Simulation summary

Task: estimate the PBE result for cubic LiMg$_2$Ga (#225).
Answer: E$_f$ -0.17 eV atom⁻¹

Q: What does PBEsol give for orthorhombic PdNiGe$_2$ (#31) (+0.75% biaxial strain parallel to (001))?
A: The mean density of states in a window of roughly ±0.2 eV centred on E$_F$ is 0.269 states/eV per atom, the strain energy is 1.067 meV/atom and the avg. in-plane stress (+ = tension) is 1.590 GPa.

Q: What does rSCAN give for orthorhombic CaGa (#63) (remark: doubtful: it includes the strain energy of another functional's geometry)?
A: The E$_f$ is -0.53 eV atom⁻¹.

Q: What does PBEsol give for alpha-quartz germanium oxide?
A: The elastic stiffness c33 is 101.9 GPa, the elastic stiffness c44 is 30.79 GPa, the Hill-averaged Poisson ratio is 0.234, the aggregate compressional wave velocity V$_P$ is 4.049 km/s, the speed of sound (shear waves, polycrystal) is 2.385 km/s and the Debye temperature Θ$_D$ from the average sound velocity is 329.4 K.
As measured, GeO2 (P3221) has a C33 of 118.8 GPa (single crystal, Brillouin scattering), a C44 of 37 GPa (single crystal, Brillouin scattering), a longitudinal speed of sound of 4.1 km/s (α-quartz, polycrystal) and a transverse speed of sound of 2.55 km/s (α-quartz, polycrystal). As measured, GeO2 (amorphous, vitreous) has a Poisson's ratio of 0.19 (77 K). As measured, GeO2 (tetragonal, P42/mnm) has a Debye temperature of 870 K.

Task: estimate the LDA result for monoclinic In$_3$Al$_3$PAs$_5$ (#8).
Answer: directionally averaged hole effective mass (harmonic mean) 0.116 m_e

Task: estimate the PBE result for tetragonal Zn$_4$SnSiO$_8$ (#82) (-1% biaxial strain parallel to (110)).
Answer: computed direct band gap 1.881 eV

Q: What does PBEsol give for orthorhombic Fe$_2$Pt$_3$PdNi$_2$ (#25) (uniaxially strained by -1.6% along [001])?
A: The mean density of states in a window of roughly ±0.2 eV centred on E$_F$ is 0.927 states/eV per atom, the spin polarization P close to the Fermi level is -52.18 %, the highest spin moment of any atom is 3.097 μB, the strain energy is 1.878 meV/atom and the uniaxial stress (tension positive) is -2.683 GPa.

Q: What does PBE give for orthorhombic platinum monosilicide (uniaxially strained by +1% along [100])?
A: The mean density of states in a window of roughly ±0.2 eV centred on E$_F$ is 0.245 states/eV per atom, the strain energy is 0.811 meV/atom and the uniaxial stress (tension positive) is 1.726 GPa.

Task: estimate the MACE-MPA-0 (machine-learned potential) result for Li2PbSn (P4/mmm) (+3% uniaxial strain along [110], other dimensions held).
Answer: minimum optical phonon frequency ω$_{min}$ at the Γ point (imaginary modes negative) -27.38 cm-1

Task: estimate the GLLB-SC result for rock-salt SrO (Fm-3m) (remark: doubtful).
Answer: directionally averaged hole effective mass (harmonic mean) 0.915 m_e

Task: estimate the PBE+D3(BJ) result for trigonal ordered MoSe$_{1.5}$Te$_{0.5}$ (#156) (-2.25% biaxial strain parallel to (0001)).
Answer: atomic volume 20.0 Å3/atom

Q: What does PET-MAD-S 1.6 (machine-learned potential) give for orthorhombic Si$_2$CGe (#31) (+1.5% biaxial strain parallel to (001))?
A: The strain energy is 4.219 meV/atom and the avg. in-plane stress (+ = tension) is 2.993 GPa.

Task: estimate the r2SCAN result for orthorhombic TiW (#65) (remark: without LO-TO splitting).
Answer: maximum zone-center phonon frequency (no LO-TO splitting) 238 cm-1

Task: estimate the PBE result for tetragonal NaLaTi$_2$O$_6$ (sodium lanthanum titanate) (#123) (at 12 gigapascals).
Answer: incompressibility 228 GPa

Task: estimate the PBEsol result for YAlO3 (I4/mcm) (remark: doubtful).
Answer: directionally averaged hole effective mass (harmonic mean) 0.972 m_e

Q: What does SevenNet-0 (machine-learned potential) give for tetragonal LiFeP (#129)?
A: The atomic volume is 13.6 Å3/atom.